Simulation summary

According to PBE+U, Ba2MnGaO5 (Ima2) has a magnetic moment per atom of 0.4 μB/atom. At the GFN1-xTB (tight binding) level, ordered Hf0.25Ti0.75O2 (C2/m) (+3.6% (001) biaxial strain, out-of-plane dimension fixed) shows a strain energy per atom of 23.99 meV per atom and a mean in-plane stress (negative in compression) of 10.16 GPa. At the DFT-PBE level, Pb2ZrSnO6 (P4/mmm) (on the lattice of Pb2RuSnO6) shows a theoretical smallest valence-to-conduction band gap at the same k-point of 2.589 eV. At the DFT-PBE level, MgMnSSe (Pmm2) (on the lattice of MgZnSSe) shows a magnetic moment per atom of 1.2 μB/atom. In the lab, unstrained CrN (fcc, Fm-3m) shows a density of 6.12 g/cm³. According to DFT (LDA), CrN (chromium nitride) (I4/mmm) ((001)-plane biaxial strain: +2.4%) has an a of 2.912 angstrom, a c of 3.979 angstrom, a D_calc of 6.496 g/cm3, an average nearest-neighbor distance of 1.990 angstrom, a minimum first-shell distance around N of 1.990 angstrom and a d_max from N to its first coordination shell of 2.059 angstrom. In the lab, unstrained LiCl (Fm-3m) shows a band gap of 9.4 eV. At the GW (G₀W₀@LDA) level, rock-salt LiCl (Fm-3m) (-1% biaxial strain in the (001) plane) shows a theoretical energy band gap of 9.2 eV. At the LAK level, Hf3ZrMoWN6 (R3) shows a near-Fermi-level density of states (DOS, window half-width ≈ 0.4 eV) of 0.386 states/eV per atom. According to DFT-PBE, ilmenite-type magnesium metastannate has an incompressibility of 140 GPa. At the DFT-PBEsol level, In3GaO6 (R3) (remark: doubtful) shows a harmonic mean of the directional hole effective masses of 1.679 m₀. According to CHGNet 0.3.0 (machine-learned potential), hexagonal diamond Si (P63/mmc) (+2.4% uniaxial strain along [1-100]) has a strain energy per atom of 3.215 meV per atom and a stress along the uniaxial loading direction (positive for tension) of 1.911 GPa. According to PBE+D3, BiI2 (I4/mmm) has a theoretical energy band gap of 0.0 eV. According to GFN1-xTB (tight binding), Ge3C (P3m1) has a near-Fermi-level density of states (DOS, window half-width ≈ 0.2 eV) of 0.104 states/eV per atom. According to DFT-PBEsol, rock-salt strontium telluride (Fm-3m) (-3.6% (111) biaxial strain, out-of-plane dimension fixed) has an average nearest-neighbor distance of 3.225 angstrom, a minimum first-shell distance around Te of 3.225 angstrom and a d_max from Te to its first coordination shell of 3.225 angstrom. At the PBEsol0 level, Li2NaBi (Fm-3m) shows a theoretical energy band gap of 1.5 eV. According to PBE+D3(BJ), ordered GaTe0.25Se0.75 (P3m1) (uniaxial [0001] strain of +0.5%) has a theoretical energy band gap of 0.5 eV. At the DFT-r2SCAN level, ZnGeTe2 (P4/mmm) shows a D_calc of 6.564 g/cm3, an average nearest-neighbor distance of 2.913 angstrom, an a of 4.132 angstrom, a c of 5.825 angstrom and an average of the 6 shortest interatomic distances from the Ge site of 2.919 angstrom. According to DFT-r2SCAN, Ag3VO4 (C2/c) has a harmonic mean of the directional hole effective masses of 1.245 m₀. According to rVV10, NbPt3S4Se4 (P2/m) (remark: without LO-TO splitting) has a highest-frequency Γ mode without LO–TO splitting of 321 1/cm. According to DFT-r2SCAN, ordered Na0.5Li0.5S (P63/mmc) has a CBM effective mass of 0.44 m₀. According to RPBE, AuLuCl4 (C2/m) (remark: doubtful) has a harmonic mean of the directional hole effective masses of 1.876 m₀. In the lab, Cu (Fm-3m) shows a shear modulus of 45 GPa (approximate), a Young's modulus of 123 GPa (fcc), a C11 of 168.4 GPa (single crystal, 300 K) and a C12 of 122.1 GPa (fcc). According to DFT-PBEsol, Cu (Fm-3m) has a density of states at the Fermi energy of 0.299 states/eV per atom, an average Fermi velocity of 10.89 10⁵ m/s, a modulus of rigidity (Hill average) of 61.67 GPa, a polycrystalline Young's modulus (Hill) of 165.3 GPa, an elastic constant C11 of 214.3 GPa and an elastic constant C12 of 151.3 GPa. According to PET-OMat-S (machine-learned potential), VSi4C5 (P3m1) has an incompressibility of 203 GPa. According to DFT-PBEsol, Fe2Co3Ni3 (P-4m2) (+1.5% shear strain between [110] and [001]) has an average nearest-neighbor distance of 2.434 angstrom, a minimum first-shell distance around Co of 2.432 angstrom and a d_max from Co to its first coordination shell of 2.480 angstrom. At the MS2 level, a two-dimensional (2D) nanosheet of TiBr3 (titanium tribromide) (both in-plane lattice constants changed by -0.75%) (remark: doubtful: the run may have ended in a false, metastable or unconverged electronic or spin state) shows a largest atomic spin magnetic moment of 0.899 Bohr magnetons.